Simulation summary

compound, symmetry, method, remark, result, experimental value
CrOF2, "C2/c, monoclinic", r2SCAN+U+rVV10, -, largest site-resolved magnetic moment 1.84 μ_B; magnetic polarization J 0.53 T; magnitude of the spin polarization at the Fermi level 100 %; energy change from FM to the most stable non-FM ordering 5 meV per magnetic atom, -
Ba2FeO3, Immm, r2SCAN+U, -, largest site-resolved magnetic moment 3.37 μ_B; magnetic polarization J 0.00 T; energy change from FM to the most stable non-FM ordering -76 meV per magnetic atom, -
Mn2TlAsTe, "P4mm, tetragonal", r²SCAN, -, largest site-resolved magnetic moment 4.02 μ_B; magnetic polarization J 0.00 T; energy change from FM to the most stable non-FM ordering -395 meV per magnetic atom, -
MnCoAs, "Pnma, orthorhombic", r²SCAN, -, largest site-resolved magnetic moment 3.76 μ_B; magnetic polarization J 1.25 T, -
NaOsTeO6, "P2/c, monoclinic", r2SCAN+rVV10, -, largest site-resolved magnetic moment 1.12 μ_B; magnetic polarization J 0.00 T; energy change from FM to the most stable non-FM ordering -134 meV per magnetic atom, -
Na2LiCrF6, "P2_1/c, monoclinic", r2SCAN+U, the magnetic order is undecided, largest site-resolved magnetic moment 2.40 μ_B; magnetic polarization J 0.32 T; energy change from FM to the most stable non-FM ordering 0.1 meV per magnetic atom, -
LiCuCoF6, "Pc, monoclinic", r2SCAN+U, -, largest site-resolved magnetic moment 3.05 μ_B; magnetic polarization J 0.00 T; energy change from FM to the most stable non-FM ordering -19.9 meV per magnetic atom, -
Gd2SnS5, "Pbam, orthorhombic", r²SCAN, -, largest site-resolved magnetic moment 6.98 μ_B; magnetic polarization J 0.00 T; energy change from FM to the most stable non-FM ordering -5 meV per magnetic atom, -
Mn3Rh4As, "R-3m, rhombohedral", r²SCAN, -, largest site-resolved magnetic moment 4.00 μ_B; magnetic polarization J 1.46 T; magnitude of the spin polarization at the Fermi level 86 %; energy change from FM to the most stable non-FM ordering 41 meV per magnetic atom, -
MnSb2, "P4_32_12, tetragonal", r2SCAN+rVV10, -, largest site-resolved magnetic moment 4.27 μ_B; magnetic polarization J 0.00 T; energy change from FM to the most stable non-FM ordering -92.9 meV per magnetic atom, "MnSb2 (Pnnm): ordered moment = 2.7 μB (for Mn, 4 K, powder neutron diffraction)"
KMnCl3, "Pnma, orthorhombic", r2SCAN+U+rVV10, the magnetic order is undecided, largest site-resolved magnetic moment 4.43 μ_B; magnetic polarization J 0.00 T; energy change from FM to the most stable non-FM ordering 0.0 meV per magnetic atom, "ordered moment = 4.6 μB (α, for Mn)"
Ni6IrCu, "I4_1/amd, tetragonal", r²SCAN, -, largest site-resolved magnetic moment 0.75 μ_B; magnetic polarization J 0.60 T; magnitude of the spin polarization at the Fermi level 62 %; energy change from FM to the most stable non-FM ordering 31 meV per magnetic atom, -
HgReCl6, "R3, rhombohedral", HSE06, -, largest site-resolved magnetic moment 1.84 μ_B; magnetic polarization J 0.00 T, -
Sr4Mn4O11, "Cm, monoclinic", r2SCAN+U, -, largest site-resolved magnetic moment 3.04 μ_B; magnetic polarization J 0.00 T; energy change from FM to the most stable non-FM ordering -50 meV per magnetic atom, -
CaFeMo2O8, "P2, monoclinic", r2SCAN+U, -, largest site-resolved magnetic moment 3.44 μ_B; magnetic polarization J 0.00 T; energy change from FM to the most stable non-FM ordering -1.2 meV per magnetic atom, -
Ba2EuSbO6, Fm-3m, r²SCAN, -, largest site-resolved magnetic moment 5.90 μ_B; magnetic polarization J 0.45 T; energy change from FM to the most stable non-FM ordering 1 meV per magnetic atom, -